DFT results

Task: estimate the LDA result for the vanadium rhodium antimonide VRhSb (space group F-43m) (P = 5 GPa).
Answer: atomic volume 17 Å³/atom

Task: estimate the PBEsol+U result for Li2HgSiSe4 (space group I-42m).
Answer: atomic volume 24 Å³/atom

Task: estimate the AM05 result for the zirconium tantalum niobium germanide Zr2TaNbGe2 (space group Immm).
Answer: average DOS within approximately ±0.4 eV of the Fermi level 0.525 states/eV per atom

Task: estimate the MS1 result for InGaAl4N4P2 (space group Cm) (remark: doubtful: it includes the strain energy of another functional's geometry).
Answer: mixing enthalpy with respect to P3m1 InAl2N2P and P3m1 GaAl2N2P -1.323 meV/atom

Task: estimate the r2SCAN+rVV10 result for LaPtGe2Si (space group I4mm).
Answer: average DOS within approximately ±0.2 eV of the Fermi level 0.249 states/eV per atom, direction-averaged Drude plasma frequency 4.797 eV, in-plane Drude plasma frequency 5.449 eV, ħω_p,c 3.104 eV, ⟨ρλ⟩ (orientational average) 18.43 10⁻¹⁶ Ω m² and in-plane ρ_0 × λ (⊥ c) 14.51 10⁻¹⁶ Ω m²

Task: estimate the LDA result for Ga6NP5 (space group Pmm2) (remark: doubtful: it includes the strain energy of another functional's geometry).
Answer: formation energy from the elements -0.4 eV atom⁻¹

Task: estimate the rigid-ion Morse (force field) result for Ca3Zn5O8 (space group P3m1).
Answer: atomic volume 14 Å³/atom

Task: estimate the r2SCAN+D3(BJ)-ATM result for Ag2HgI4 (space group P-42m).
Answer: atomic volume 37 Å³/atom
In the lab, Ag2HgI4 (P-42m) shows a volume of 36.41 Å³/atom (diffraction).